Task: estimate the PET-MAD-S 1.6 (machine-learned potential) result for MgO (F-43m).
Answer: volume 11.9 A^3/atom
In the lab, MgO (Fm-3m) shows a volume of 9.34 Å³/atom (diffraction).